Calculated properties

HSE06 hybrid DFT predicts that ordered In₀.₅Al₀.₅As (space group #33) has a calculated bandgap of 1.60 eV.
When Ti3O5 (C2/m) is measured, the band gap is 0.3 eV (single crystal, 295 K, onset of optical conductivity from polarized reflectivity). r2SCAN+U gives Ti₃O₅ (space group #9) a calculated bandgap of 0.85 eV.